Calculated properties

Within PBEsol, MnCoS2 (P-3m1) is found to have a unit-cell parameter a of 3.270 angstrom, a unit-cell edge length c of 5.343 angstrom, a density ρ of 5.972 g/cm3, an avg. NN distance rNN of 2.294 angstrom and a shortest interatomic distance of 2.274 angstrom.
Within r2SCAN, a vanadium-on-titanium substitution in TiTaCN (R3m) (1 of 13 replaced) is found to have a unit-cell parameter a of 3.081 angstrom, a unit-cell edge length c of 15.14 angstrom, an average of the 6 shortest interatomic distances from the doping site of 2.167 angstrom and a ΔV_atom/V_atom of -0.253 %.
Within LDA, monoclinic GeAs (C2/m) (remark: doubtful: the gap is so narrow that the bands may be inverted) is found to have an average electron effective mass of 0.08 m₀. In experiments on it, the electron mass is 0.55 m_e (single crystal, heavy holes, 120 K, time-resolved ARPES).
The (111) face of VPt3 (Pm-3m) (8.9 Å thick layer) was studied in revPBE, where its electronic DOS in a window of about ±0.2 eV centered on the Fermi energy equals 1.151 states/eV per atom, its spin polarisation near the Fermi level equals 60.29 % and its largest single-site spin moment (m_max) equals 1.204 μB.
Within r2SCAN, the (11-20) face of GaAlNAs (P3m1) (7.1 Å thick layer) is found to have a theoretical energy band gap of 0.83 eV.
Within r2SCAN, Ti3N2O3 (Cm) is found to have a unit-cell parameter a of 9.705 angstrom, a unit-cell parameter b of 3.831 angstrom, a unit-cell edge length c of 9.845 angstrom and a cell angle beta (conventional cell) of 90.51 deg.
Within PBE, the (100) face of CoPtGeSi (P21) (4.8 Å thick layer) is found to have a γ_surf of 0.70 J/m^2.
Within optB88-vdW, the (010) face of HfPtSi2 (Pmc21) (6.8 Å thick layer) is found to have a theoretical energy band gap of 0.00 eV.
Within LDA, a two-dimensional crystal of 3R-molybdenum disulfide (R3m) (3L) is found to have a theoretical energy band gap of 0.98 eV.
A carbon-on-nitrogen substitution (CN) in a sheet of boron nitride (1 of 16 replaced) was studied in r2SCAN, where its unit-cell parameter a equals 2.513 angstrom, its height difference Δz between the highest and lowest atoms equals 0.000 angstrom, its average of the 3 shortest interatomic distances from the doping site equals 1.511 angstrom and its ΔA_atom/A_atom equals 1.009 %.
Within PBEsol, Hg4Zn2SeS2Te3 (Pm) is found to have a V/N of 28.1 Å³ per atom.
Within PBEsol, a nitrogen-on-oxygen substitution (NO) (site 1 of 4) in orthorhombic lanthanum tantalate (12.5% N substitution) is found to have a net spin magnetisation per cell of 1 μB and a largest single-site spin moment (m_max) of 0.260 μB.
Pb7S6Se (C2/m) was studied in r2SCAN, where its unit-cell parameter a equals 18.51 angstrom, its unit-cell parameter b equals 4.245 angstrom, its unit-cell edge length c equals 10.40 angstrom, its density ρ equals 7.550 g/cm3, its avg. NN distance rNN equals 2.986 angstrom and its cell angle beta (conventional cell) equals 112.0 deg.
Within LDA, the (110) face of CoPt3Ni2 (P4/mmm) (7.5 Å thick layer) is found to have a work function of 5.45 eV.
Within revTPSS, a neutral Zr-on-Ti antisite in ZrTiN2 (R-3m) (32-atom cell) is found to have an electronic DOS in a window of about ±0.4 eV centered on the Fermi energy of 0.361 states/eV per atom.
The (010) surface of Sn2Sb2Te5 (Cm) (9.3 Å film) was studied in PBEsol, where its avg. NN distance rNN equals 2.939 angstrom, its film thickness t from the outermost nuclear positions equals 6.964 angstrom and its shortest interatomic distance equals 2.814 angstrom.
An iron-on-cobalt substitution (FeCo) in delafossite PtCoO2 (1 of 7 replaced) was studied in PBEsol, where its substitution energy E_sub equals -0.01 eV.
Within PBE+D3(BJ), a neutral interstitial hydrogen atom (H_i) in NbWMo2S8 (P1) (24-atom simulation cell) is found to have a largest atomic shift in the host crystal of 0.036 angstrom.
Within LDA, Nb2Cd3Sb2P2 (Cmm2) is found to have an electronic DOS in a window of about ±0.4 eV centered on the Fermi energy of 0.630 states/eV per atom.
Within rev-vdW-DF2, GST124 (R3m) is found to have a V/N of 31.2 Å³ per atom.
A neutral interstitial copper atom (Cu_i) in ScAlN2 (P3m1) (36-atom simulation cell) was studied in PBEsol (remark: doubtful), where its net spin magnetisation per cell equals 0.321 μB and its largest single-site spin moment (m_max) equals 0.052 μB.
The (10-10) face of GaAl (R-3m) (8.4 Å thick layer) was studied in PBE, where its avg. NN distance rNN equals 2.793 angstrom, its film thickness t from the outermost nuclear positions equals 7.527 angstrom and its shortest interatomic distance equals 2.757 angstrom.
Within PBE, yttrium tantalate (P21) (remark: doubtful: it includes the strain energy of another functional's geometry) is found to have a ΔHf of -3.23 eV atom⁻¹. Measurements on YTaO4 (M' monoclinic, P2/c) find a formation enthalpy of -2067 kJ/mol (powder, 298 K, oxide melt solution calorimetry with literature oxide enthalpies).
Within PBE+D3(BJ), the (110) face of cadmium oxide (F-43m) (7.3 Å thick layer) (remark: doubtful: it includes the strain energy of another functional's geometry) is found to have a γ_surf of 0.92 J/m^2. Experimentally, CdO (Fm-3m) has a mean surface energy of 0.5 J/m² (rough surface enthalpy from heat of dissolution of powder, heat of solution calorimetry).
Mn2Co3Ni3 (P-4m2) was studied in PBE (remark: doubtful), where its spin polarisation near the Fermi level equals -4.53 %.
The (100) face of Au3In (Pmmn) (4.7 Å thick layer) was studied in PBEsol, where its electronic DOS in a window of about ±0.2 eV centered on the Fermi energy equals 0.376 states/eV per atom.
GaAl6P7 (Cm) was studied in r2SCAN0, where its theoretical largest gap near EF equals 3.233 eV and its theoretical occupied-unoccupied gap equals 3.233 eV.
Fe2W2Ni (Cmmm) was studied in WC, where its theoretical energy band gap equals 0.00 eV.
A neutral titanium monovacancy (VTi) in TiGeSi (C2/c) (36-atom simulation cell) was studied in PBE, where its mean radial shift ⟨Δr⟩ of the defect's first neighbours (negative if inward) equals -0.042 angstrom and its largest atomic shift in the host crystal equals 0.192 angstrom.
Within PBE, a lead-on-indium substitution (PbIn) (site 2 of 2) in In2GaP3 (P3m1) (1 of 8 replaced) is found to have a substitution energy E_sub of 1.44 eV.
B33 ZrNi (Cmcm) was studied in MACE-MPA-0 (machine-learned potential), where its V/N equals 16.8 Å³ per atom. Experimentally, ZrNi (Cmcm) has a volume of 16.65 Å³/atom (diffraction).
An indium-on-silicon substitution (InSi) in 2H-silicon carbide ((0001)-oriented, in-plane biaxial strain of -0.75%, 1 of 18 sites doped) was studied in RPBE (remark: doubtful: it includes the strain energy of another functional's geometry), where its substitution energy E_sub equals 4.76 eV.